Simulation summary

Task: estimate the DFT (r2SCAN) result for Ba2UCuS6 (Fm-3m).
Answer: cell volume per atom 24 A^3/atom

Q: What does SevenNet-0 (machine-learned potential) give for Pd5Mn2Sb (I4/mmm)?
A: The cell volume per atom is 15 A^3/atom.

Task: estimate the MACE-MPA-0 (machine-learned potential) result for Ti2PtNiGe2 (R3m).
Answer: cell volume per atom 17 A^3/atom

Q: What does hybrid DFT (HSE06) give for SnHgSe2 (I-42d)?
A: The cell volume per atom is 34 A^3/atom.

Q: What does DFT (r2SCAN) give for Ta7Mo (P4/mmm) (under biaxial strain of +2% in the (001) plane)?
A: The cell volume per atom is 18 A^3/atom.

Task: estimate the DFT (PBEsol) result for CaRhAs (P213) (under 6 GPa).
Answer: cell volume per atom 20 A^3/atom

Task: estimate the DFT (LDA) result for CoPdS2 (P-6m2).
Answer: cell volume per atom 14 A^3/atom

Q: What does DFT (PBEsol) give for Ir8Ni3 (C2/m) (under 2.5 GPa)?
A: The cell volume per atom is 13 A^3/atom.

Q: What does MACE-MPA-0 (machine-learned potential) give for Lu2NiIrAl4 (Amm2) (under biaxial strain of +3% in the (010) plane)?
A: The cell volume per atom is 18 A^3/atom.

Q: What does SevenNet-l3i5 (machine-learned potential) give for BiCrF6 (R-3)?
A: The cell volume per atom is 16 A^3/atom.

Task: estimate the DFT (PBEsol) result for RuIr3O8 (Immm) (under biaxial strain of -1% in the (100) plane).
Answer: cell volume per atom 10 A^3/atom

Task: estimate the DFT (PBEsol) result for ZrNi2Ge (P63/mmc) (under biaxial strain of +0.8% in the (0001) plane).
Answer: cell volume per atom 14 A^3/atom

Task: estimate the TM result for SbTeO (I4/mmm).
Answer: cell volume per atom 22 A^3/atom

Q: What does PET-OMat-S (machine-learned potential) give for CsNpAgS3 (Cmcm) (+1.2% biaxial strain in the (001) plane)?
A: The cell volume per atom is 29 A^3/atom.
In the lab, unstrained CsNpAgS3 (Cmcm) shows a volume of 26.86 Å³/atom (100 K, diffraction).

Q: What does DFT (r2SCAN) give for Ca8Ni3Pt (Pm)?
A: The cell volume per atom is 29 A^3/atom.

Q: What does PET-OMat-S (machine-learned potential) give for Pt6Zn3Al2Ga (Cmmm)?
A: The cell volume per atom is 15 A^3/atom.

Q: What does r²SCAN+D3(BJ) give for AuS2Cl (C2221) ([100] axis strained uniaxially by -1%)?
A: The cell volume per atom is 24 A^3/atom.

Task: estimate the SevenNet-l3i5 (machine-learned potential) result for LaAuCuGa2 (P4/nmm) (under biaxial strain of -0.5% in the (001) plane).
Answer: cell volume per atom 20 A^3/atom

Q: What does r²SCAN+rVV10 give for AlB2N3 (C2/m) (under 1.5 GPa)?
A: The cell volume per atom is 10 A^3/atom.

Q: What does r²SCAN+rVV10 give for MoOF4 (C2/c)?
A: The cell volume per atom is 14 A^3/atom.
In experiments on MoOF4 (P21/c), the volume is 15.25 Å³/atom (diffraction).

Task: estimate the PET-OMAD-S (machine-learned potential) result for RuPtP (F-43m) (under biaxial strain of -0.5% in the (110) plane).
Answer: cell volume per atom 14 A^3/atom

Q: What does MACE-MPA-0 (machine-learned potential) give for MnAu2Al (Pmmm) (remark: doubtful: it relaxed to a cell whose proportions differ from the given one's by over 8%)?
A: The cell volume per atom is 16 A^3/atom.

Q: What does DFT (PBEsol) give for MnIr2Al (P4/mmm)?
A: The cell volume per atom is 13 A^3/atom.

Task: estimate the DFT (PBEsol) result for RuAg2O2F4 (C2/m) (under biaxial strain of -1% in the (010) plane) (remark: doubtful: it relaxed to a cell whose proportions differ from the given one's by over 8%).
Answer: cell volume per atom 15 A^3/atom

Q: What does r²SCAN+D3(BJ) give for C6H12 (P21/c)?
A: The cell volume per atom is 7 A^3/atom.
In experiments on it, the volume is 8.02 Å³/atom (110 K, diffraction).

Task: estimate the DFT (r2SCAN) result for CoPdPt6Ni6 (Cm).
Answer: cell volume per atom 13 A^3/atom

Q: What does hybrid DFT (HSE06) give for Ba3ZnAs2O (P4/mmm) (under 2 GPa)?
A: The cell volume per atom is 32 A^3/atom.

Q: What does DFT (PBEsol) give for In3Ga3AsP5 (Pm)?
A: The cell volume per atom is 24 A^3/atom.

Q: What does DFT (r2SCAN) give for RhSbTe (Pmn21)?
A: The cell volume per atom is 23 A^3/atom.

Task: estimate the SevenNet-l3i5 (machine-learned potential) result for ScCu7O12 (Im-3) (+3% biaxial strain in the (110) plane).
Answer: cell volume per atom 10 A^3/atom

Task: estimate the LDA+U result for Sr2ZrTiO6 (Fm-3m).
Answer: cell volume per atom 13 A^3/atom

Task: estimate the PET-OMAD-S (machine-learned potential) result for nickel subselenide (Cmcm).
Answer: cell volume per atom 13 A^3/atom
Experimentally, Ni3Se2 (R32) has a volume of 15.21 Å³/atom (diffraction).